Compound	Symmetry	Case	Functional	Result	experiment
ZnScInO4	R3m	-	PBEsol	enthalpy of formation -2.25 eV/atom	-
perovskite potassium metatantalate	-	-	LDA	theoretical band-gap energy 2.02 eV	band gap 3.5 eV (n-type)
Ru2SrBaO6	Imm2	at 20 GPa	PBEsol	total magnetic moment per atom 0.24 Bohr magnetons per atom	-
Chevrel-phase Mo6NaSe8	-	+2.4% biaxial strain in the (0001) plane	PBEsol	out-of-plane strain normal to (0001) -1.062 %	-
h-BN	P63/mmc	at 3 GPa	LDA	V/N 8.1 Å³/atom	BN (P63/mmc) at ambient pressure: volume 9.04 Å³/atom (diffraction)
ZnGeSi2O7	C2	on the lattice of ZnSnSi2O7	HSE06	theoretical band-gap energy 4.52 eV	-
VNbTi2Se8	Pmmm	-	PBE	enthalpy of formation -0.79 eV/atom	-
ZrTa2N3	P-62m	-	PBE	theoretical band-gap energy 0.00 eV	-